Hf-Os-Co compound Hf5Os4Co (P4/mmm), -3% biaxial strain parallel to (001) | hybrid DFT (HSE06) | total magnetic moment per atom: 0.13 μB per atom
Xe (P63/mmc) | HSE06+D3 | lattice parameter a: 4.674 angstrom | c: 7.634 angstrom | density ρ: 3.019 g/cm³ | average nearest-neighbor distance: 4.674 angstrom | minimum distance from Xe to any other atom: 4.674 angstrom; vs measured: Xe (P63/mmc): a = 4.34 Å (film, 26 K); Xe (fcc, Fm-3m): density 3.78 g/cm³
I1 O6 Sr1 Tl1 (P312), uniaxial [1-100] strain of -3% | hybrid DFT (HSE06) | average transverse strain: 1.190 %
copper thallium aluminum selenide Cu2TlAlSe4 (Ama2) | DFT (r2SCAN) | density ρ: 5.899 g/cm³ | average nearest-neighbor distance: 2.422 angstrom | lattice parameter a: 8.079 angstrom | length of lattice vector b: 8.081 angstrom | c: 11.63 angstrom